According to harmonic phonons in HSE06 (as a correction to r²SCAN's), hexagonal lithium peroxide (element: Li) has a HSE06 frequency of the softest zone-centre optic mode (negative when imaginary) of 128 1/cm, a HSE06 hybrid-functional frequency of the top Gamma-point mode excluding the LO shift of 908 1/cm, a minimum phonon frequency over cell-doubling q-points from HSE06 (negative values denote imaginary frequencies) of 82 1/cm, a wavenumber of the largest imaginary mode at the HSE06 level (written as negative, 0 if absent) of 0 1/cm, a maximum phonon frequency (HSE06) of 908 1/cm and a HSE06 mean phonon frequency ⟨ω⟩ of 402 1/cm. In experiments on it, the highest zone-centre phonon is 790 cm⁻¹ (powder, Raman). At the r2SCAN level, RuIrSb$_{5}$Te (C2/m) shows a bulk modulus K of 102 GPa. According to HSE06, HgBeSe$_{2}$ (I$\bar{4}$2d) has a computed energy band gap of 1.86 eV. According to a photodiode's simulation (drift-diffusion, with HSE06's gap and AMSET on r²SCAN's bands), ZnSiSe$_{3}$ (I$\bar{4}$2d) (wavelength: 355, thickness: 2000, diameter: 50, bias: 3, gap: HSE06, bands: semilocal) has a photodiode f$_{3dB}$ of 4.65 GHz, a photodiode quantum efficiency (QE) at 355 nm of 100 %, a bandwidth-efficiency product (BEP) of 4.65 GHz and a saturation photocurrent per unit area of 278.0 A/cm². At the r2SCAN level, NbVB2C (R3m) shows a ΔE$_{f}$ of -0.64 eV per atom. At the r2SCAN level, MgInSe2 (P4/mmm) shows a bulk modulus K of 62 GPa. According to HSE06, with r²SCAN's spin-orbit correction, tetragonal cadmium diphosphide has a computed absorber energy bandgap (E$_{g}$) in the photodiode of 2.13 eV. At the r²SCAN+U level, Ag3VO4 (P-43n) shows a computed energy band gap of 1.06 eV. According to r²SCAN+U, K2CuOsO6 (I4/mmm) has a theoretical density of 5.61 g/cm³. At the r²SCAN+rVV10, from the optical spectrum level, InW$_{2}$O$_{6}$ (Fm$\bar{3}$m) shows a free-carrier plasma energy of 4.92 eV. At the PBEsol with the coupling to phonons level, BiTh$_{3}$Te$_{2}$ (P$\bar{3}$m1) shows a Sommerfeld coefficient of 9.65 mJ/(mol K²). At the r2SCAN level, Cr3CN2 (P-6m2) shows a mean atomic volume of 8.0 Å^3/atom. According to r2SCAN, CaWN$_{2}$ (R3m) has a mean atomic volume of 11.3 Å^3/atom. According to r2SCAN, Cu$_{2}$CdGeTe$_{2}$S$_{2}$ (C2) has a max. principal κ$_{L}$ (300 K, BTE, r2SCAN) of 3.92 W m-1 K-1. At the r2SCAN level, h-BTO shows a modulus of rigidity of 85 GPa and an E-modulus of 216 GPa. In experiments on BaTiO3 (P4mm), the shear modulus is 38 GPa (ceramic, 298 K, about 99% dense, ultrasonic) and the Young's modulus is 105 GPa (poled ceramic). According to r²SCAN+rVV10, HgMo$_{3}$Se$_{6}$ (C2/m) has a theoretical density of 7.08 g/cm³. At the HSE06 level, molybdenum dioxide (MoO$_{2}$) (P31m) shows a computed energy band gap of 2.21 eV. At the HSE06 level, BeV$_{4}$Se$_{8}$ (F$\bar{4}$3m) shows a computed energy band gap of 0.97 eV. At the HSE06 level, Cd$_{2}$Al$_{2}$Te$_{5}$ (C2) shows a computed energy band gap of 2.31 eV. According to MPB, on r²SCAN with the gap of HSE06, LuScAl$_{2}$O$_{6}$ (P2$_{1}$/m) has a short-wavelength limit of anomalous group-velocity dispersion in a waveguide of 517 nm. According to PBEsol, half-Heusler ZrNiGe (F-43m) (temperature: 300) has a κ$_{L}$ along the c axis at 300 K from the phonon BTE with PBEsol of 20.93 W m-1 K-1. At the r2SCAN level, SrMgZnN$_{2}$ (P$\bar{3}$m1) shows a theoretical density of 4.93 g/cm³, a decomposition energy (negative if stable) of 24 meV atom⁻¹ and a cohesive energy of 3.59 eV per atom. According to r2SCAN, the (10-1) surface of Fe3Ni3B2 (P21) has a vacuum work function of 4.74 eV. At the r²SCAN+U level, Cu$_{2}$Ta$_{4}$O$_{11}$ (C2/c) shows a total magnetic moment per atom of 0.00 μB per atom. According to a photodiode's simulation (drift-diffusion, with HSE06's gap and carriers and r²SCAN's spectrum), CeMgSbN (P4/nmm) has a photodiode f$_{3dB}$ of 5.89 GHz, a bandwidth-efficiency product (BEP) of 5.89 GHz, a saturation photocurrent per unit area of 819.3 A/cm² and a photodiode quantum efficiency (QE) at 850 nm of 100 %. At the r2SCAN level, the sodium gadolinium titanium oxide NaGdTi2O6 (Cmc21) shows a lowest optical phonon frequency ω$_{opt}$(Γ) of 68 1/cm. According to r2SCAN, KAgTe (P6$_{3}$/mmc) (carriers: holes, per-atom: 0.1) has a superconducting T$_{c}$ at 0.1 holes/atom (r2SCAN) of 0.0 K, a T$_{c}$ (anisotropic, r2SCAN, 0.1 holes/atom) of 0.0 K, an electron-phonon coupling strength calculated with r2SCAN at a hole concentration of 0.1 per atom of 0.17 and an ω$_{log}$ (r2SCAN, 0.1 holes/atom) of 9.1 meV. At the r2SCAN level, SiB4As3 (P-43m) shows a modulus of rigidity of 100 GPa and an E-modulus of 243 GPa. According to r2SCAN, Pr$_{22}$ThOs$_{7}$Tl$_{4}$ (Cmc2$_{1}$) has a ΔE$_{f}$ of -0.22 eV per atom. According to r2SCAN, the (110) surface of ZrW2N4 (Pbcn) has a surface energy σ of 2.59 J m⁻². According to r2SCAN, Sc$_{2}$GaAl$_{5}$ (I4mm) has a bulk modulus K of 89 GPa. At the r²SCAN+rVV10 level, sodium orthotantalate (Na$_{3}$TaO$_{4}$) (C2/c) shows a modulus of rigidity of 56 GPa and an E-modulus of 138 GPa.